Computed values

Crystal  Space group  System  Theory  Remark  Result  measured
Bi1 Ca1 Cd1 F1  P4/nmm, #129  -  r²SCAN  -  calculated direct band gap 0.744 eV  -
Fe4S3Te  P4mm  +2% biaxial strain in the (001) plane  PBE+D3(BJ)  doubtful  a-axis length 3.687 Å; unit-cell edge length c 9.958 Å; mass density 5.485 g cm⁻³; average distance from each atom to its closest neighbor 2.199 Å; minimum first-shell distance around Te 2.473 Å; distance from tellurium to the furthest atom in its first coordination sphere 2.473 Å  -
Y2GaAl3N6  P3m1  -  rSCAN  -  directional harmonic mean hole mass ⟨1/m_h*⟩⁻¹ 0.603 m0  -
In2 P1 Sb1  R3m, #160  -  HSE  -  calculated bandgap energy 0.00 eV  -
Ga1 O3 Y1  R-3c, #167  -  r²SCAN  -  directional harmonic mean hole mass ⟨1/m_h*⟩⁻¹ 1.130 m0  -
WMoP2As2  Cm  -  PET-MAD-S 1.6 (machine-learned potential)  -  frequency of the lowest Γ-point optical mode (negative values denote imaginary frequencies) 147.7 cm^-1  -
Cd2 Hg2 S3 Se1  P3m1, #156  -  GGA-PBE  -  volume per atom 27.5 Å^3/atom  -
LaCoInGa  Cmmm  -  MACE-MPA-0 (machine-learned potential)  -  formation energy per atom -0.40 eV atom⁻¹  -
Ge1 Si1  R-3m, #166  -  GW (G₀W₀@PBE)  -  calculated direct band gap 1.542 eV  -
SnGe  Pmma  +2.25% shear strain between [100] and [010]  PW91  doubtful  electronic density of states near the Fermi level (within about 0.2 eV) 0.121 states/eV per atom  -
Ca2 Co1 S6 W1  Fm-3m, #225  pressurized to 8 GPa  AM05  -  largest single-site spin moment (m_max) 0.486 μB  -
δ-WN  P-6m2  -1.5% biaxial strain in the (0001) plane  GGA-PBEsol  -  volume per atom 9.9 Å^3/atom  unstrained WN (P-6m2): volume 10.23 Å³/atom (diffraction)
Al2 As3 Ga1  P3m1, #156  biaxial ε_∥ = +2.4%, (0001) plane  GGA-PBEsol  -  calculated direct band gap 0.583 eV  -
fcc Ni  -  -  GGA-PBE  doubtful  elastic constant C11 274.9 GPa  C11 250 GPa (298 K)
Cd1 O4 Sn2 Zn1  Pm, #6  -  r²SCAN  -  calculated bandgap energy 0.88 eV  -
Al8 Cu1 Ir2 Pt1  C222, #21  ε_[001] = -1.2%, uniaxial  RPBE  doubtful: the average over energy may be far from the value at the Fermi level itself, and can even change the other way  electronic density of states near the Fermi level (within about 0.4 eV) 0.424 states/eV per atom  -